Calculated properties

r2SCAN+rVV10 run on C₂₂H₃₄MnN₆O₁₂ (space group P1̄, No. 2) finished: zz component of the Mn electric-field-gradient tensor in its principal axis system = -3.97 ×10²¹ V/m², (Vxx − Vyy)/Vzz at the Mn site = 0.50, absolute value of the nuclear quadrupole coupling constant of manganese = 31.7 MHz, Mn NQR frequency ν_NQR (highest line) = 9.09 MHz
r²SCAN run on CaPtGa₂ (space group Cmcm, No. 63) finished: zz component of the Ca electric-field-gradient tensor in its principal axis system = 3.00 ×10²¹ V/m², (Vxx − Vyy)/Vzz at the Ca site = 0.94, absolute value of the nuclear quadrupole coupling constant of calcium = 2.96 MHz, Ca NQR frequency ν_NQR (highest line) = 0.575 MHz, zz component of the Ga electric-field-gradient tensor in its principal axis system = 5.93 ×10²¹ V/m², (Vxx − Vyy)/Vzz at the Ga site = 0.07
r²SCAN run on Am₃NbO₆ (space group P2₁/c, No. 14) finished: zz component of the Nb electric-field-gradient tensor in its principal axis system = -2.62 ×10²¹ V/m², (Vxx − Vyy)/Vzz at the Nb site = 0.36, absolute value of the nuclear quadrupole coupling constant of niobium = 20.3 MHz, Nb NQR frequency ν_NQR (highest line) = 3.34 MHz
r²SCAN run on TlV₂O₄(IO₃)₃ (space group Ima2, No. 46) finished: zz component of the Tl electric-field-gradient tensor in its principal axis system = 6.51 ×10²¹ V/m², (Vxx − Vyy)/Vzz at the Tl site = 0.38, zz component of the V electric-field-gradient tensor in its principal axis system = 6.84 ×10²¹ V/m², (Vxx − Vyy)/Vzz at the V site = 0.86, absolute value of the nuclear quadrupole coupling constant of vanadium = 8.60 MHz, V NQR frequency ν_NQR (highest line) = 1.70 MHz
r2SCAN+rVV10 run on Au₂SnTe₃ (space group C2/m, No. 12) finished: zz component of the Sn electric-field-gradient tensor in its principal axis system = -11.3 ×10²¹ V/m², (Vxx − Vyy)/Vzz at the Sn site = 0.36
r2SCAN+U run on K₂Mn₂(P₂O₇)F₂ (space group Pbcn, No. 60) finished: zz component of the F electric-field-gradient tensor in its principal axis system = -3.39 ×10²¹ V/m², (Vxx − Vyy)/Vzz at the F site = 0.89
r²SCAN run on potassium iodate (space group R3c, No. 161) finished: zz component of the K electric-field-gradient tensor in its principal axis system = 1.12 ×10²¹ V/m², (Vxx − Vyy)/Vzz at the K site = 0.00, absolute value of the nuclear quadrupole coupling constant of potassium = 1.64 MHz, K NQR frequency ν_NQR (highest line) = 0.818 MHz, zz component of the I electric-field-gradient tensor in its principal axis system = -53.4 ×10²¹ V/m², (Vxx − Vyy)/Vzz at the I site = 0.00
r2SCAN+rVV10 run on Tl2AgGeBr5 (space group Cmc21) finished: zz component of the Ag electric-field-gradient tensor in its principal axis system = 6.20 ×10²¹ V/m², (Vxx − Vyy)/Vzz at the Ag site = 0.43, zz component of the Ge electric-field-gradient tensor in its principal axis system = -6.46 ×10²¹ V/m², (Vxx − Vyy)/Vzz at the Ge site = 0.17, absolute value of the nuclear quadrupole coupling constant of germanium = 30.6 MHz, Ge NQR frequency ν_NQR (highest line) = 5.09 MHz
r2SCAN+rVV10 run on EuSn₂P₂ (space group R3̄m, No. 166) finished: zz component of the P electric-field-gradient tensor in its principal axis system = -2.83 ×10²¹ V/m², (Vxx − Vyy)/Vzz at the P site = 0.00
r2SCAN+U run on Cs₂NpBr₂Cl₄ (space group I4/mmm, No. 139) finished: zz component of the Cs electric-field-gradient tensor in its principal axis system = 0.94 ×10²¹ V/m², (Vxx − Vyy)/Vzz at the Cs site = 0.00, absolute value of the nuclear quadrupole coupling constant of cesium = 0.078 MHz, Cs NQR frequency ν_NQR (highest line) = 0.017 MHz, zz component of the Br electric-field-gradient tensor in its principal axis system = 8.13 ×10²¹ V/m², (Vxx − Vyy)/Vzz at the Br site = 0.00
r2SCAN+rVV10 run on Rb₃SBr (space group Pnma, No. 62) finished: zz component of the S electric-field-gradient tensor in its principal axis system = 1.28 ×10²¹ V/m², (Vxx − Vyy)/Vzz at the S site = 0.74, absolute value of the nuclear quadrupole coupling constant of sulfur = 2.14 MHz, S NQR frequency ν_NQR (highest line) = 1.16 MHz, zz component of the Br electric-field-gradient tensor in its principal axis system = 2.92 ×10²¹ V/m², (Vxx − Vyy)/Vzz at the Br site = 0.93
r²SCAN run on Ti₂FeGe₂ (space group C2/m, No. 12) finished: zz component of the Fe electric-field-gradient tensor in its principal axis system = 2.76 ×10²¹ V/m², (Vxx − Vyy)/Vzz at the Fe site = 0.47
r²SCAN run on NbAu₈ (space group I4/mmm, No. 139) finished: zz component of the Nb electric-field-gradient tensor in its principal axis system = -6.20 ×10²¹ V/m², (Vxx − Vyy)/Vzz at the Nb site = 0.00, absolute value of the nuclear quadrupole coupling constant of niobium = 48.0 MHz, Nb NQR frequency ν_NQR (highest line) = 7.99 MHz
r²SCAN run on K₃MoO₄F (space group Pnma, No. 62) finished: zz component of the Mo electric-field-gradient tensor in its principal axis system = 1.40 ×10²¹ V/m², (Vxx − Vyy)/Vzz at the Mo site = 0.10, absolute value of the nuclear quadrupole coupling constant of molybdenum = 0.744 MHz, Mo NQR frequency ν_NQR (highest line) = 0.223 MHz, zz component of the F electric-field-gradient tensor in its principal axis system = -1.48 ×10²¹ V/m², (Vxx − Vyy)/Vzz at the F site = 0.00
r²SCAN run on Bi₂Ge₃O₉ (space group P6₃/m, No. 176) finished: zz component of the Bi electric-field-gradient tensor in its principal axis system = -54.2 ×10²¹ V/m², (Vxx − Vyy)/Vzz at the Bi site = 0.00, absolute value of the nuclear quadrupole coupling constant of bismuth = 553 MHz, Bi NQR frequency ν_NQR (highest line) = 92.2 MHz, zz component of the Ge electric-field-gradient tensor in its principal axis system = 6.85 ×10²¹ V/m², (Vxx − Vyy)/Vzz at the Ge site = 0.60; vs measured: quadrupole coupling 618.82 MHz (for Bi, for ²⁰⁹Bi, at 77 K, by nuclear quadrupole resonance, on a powder)
r²SCAN run on TlInCr₂O₈ (space group C2/m, No. 12) finished: zz component of the Tl electric-field-gradient tensor in its principal axis system = -11.8 ×10²¹ V/m², (Vxx − Vyy)/Vzz at the Tl site = 0.21, zz component of the In electric-field-gradient tensor in its principal axis system = -1.12 ×10²¹ V/m², (Vxx − Vyy)/Vzz at the In site = 0.90, absolute value of the nuclear quadrupole coupling constant of indium = 20.8 MHz, In NQR frequency ν_NQR (highest line) = 3.23 MHz
r²SCAN run on Y3Ni2PdAl3 (space group P-62m) finished: zz component of the Y electric-field-gradient tensor in its principal axis system = -2.34 ×10²¹ V/m², (Vxx − Vyy)/Vzz at the Y site = 0.75, zz component of the Ni electric-field-gradient tensor in its principal axis system = 7.24 ×10²¹ V/m², (Vxx − Vyy)/Vzz at the Ni site = 0.00, absolute value of the nuclear quadrupole coupling constant of nickel = 28.4 MHz, Ni NQR frequency ν_NQR (highest line) = 14.2 MHz
r²SCAN run on Nb2Fe3Ir (space group R-3m) finished: zz component of the Nb electric-field-gradient tensor in its principal axis system = 2.73 ×10²¹ V/m², (Vxx − Vyy)/Vzz at the Nb site = 0.00, absolute value of the nuclear quadrupole coupling constant of niobium = 21.1 MHz, Nb NQR frequency ν_NQR (highest line) = 3.52 MHz, zz component of the Fe electric-field-gradient tensor in its principal axis system = -4.83 ×10²¹ V/m², (Vxx − Vyy)/Vzz at the Fe site = 0.32
r²SCAN run on BaRuSn₃ (space group I4mm, No. 107) finished: zz component of the Ba electric-field-gradient tensor in its principal axis system = 2.12 ×10²¹ V/m², (Vxx − Vyy)/Vzz at the Ba site = 0.00, absolute value of the nuclear quadrupole coupling constant of barium = 12.1 MHz, Ba NQR frequency ν_NQR (highest line) = 6.06 MHz, zz component of the Ru electric-field-gradient tensor in its principal axis system = 2.88 ×10²¹ V/m², (Vxx − Vyy)/Vzz at the Ru site = 0.00
r²SCAN run on BaIn2Ge2 (space group Pnma) finished: zz component of the Ba electric-field-gradient tensor in its principal axis system = -2.71 ×10²¹ V/m², (Vxx − Vyy)/Vzz at the Ba site = 0.97, absolute value of the nuclear quadrupole coupling constant of barium = 15.5 MHz, Ba NQR frequency ν_NQR (highest line) = 8.88 MHz
r²SCAN run on Hf₃VFe₄ (space group P4/mmm, No. 123) finished: zz component of the V electric-field-gradient tensor in its principal axis system = -0.46 ×10²¹ V/m², (Vxx − Vyy)/Vzz at the V site = 0.00, absolute value of the nuclear quadrupole coupling constant of vanadium = 0.577 MHz, V NQR frequency ν_NQR (highest line) = 0.124 MHz
r²SCAN run on CaLaAl3O7 (space group Cmm2) finished: zz component of the Ca electric-field-gradient tensor in its principal axis system = -3.41 ×10²¹ V/m², (Vxx − Vyy)/Vzz at the Ca site = 0.10, absolute value of the nuclear quadrupole coupling constant of calcium = 3.37 MHz, Ca NQR frequency ν_NQR (highest line) = 0.721 MHz, zz component of the La electric-field-gradient tensor in its principal axis system = -18.8 ×10²¹ V/m², (Vxx − Vyy)/Vzz at the La site = 0.02
r²SCAN run on SrRhSn (space group C2/m, No. 12) finished: zz component of the Sn electric-field-gradient tensor in its principal axis system = 19.8 ×10²¹ V/m², (Vxx − Vyy)/Vzz at the Sn site = 0.76
r²SCAN run on Pt₆Zn₅Si (space group Immm, No. 71) finished: zz component of the Si electric-field-gradient tensor in its principal axis system = -0.61 ×10²¹ V/m², (Vxx − Vyy)/Vzz at the Si site = 0.83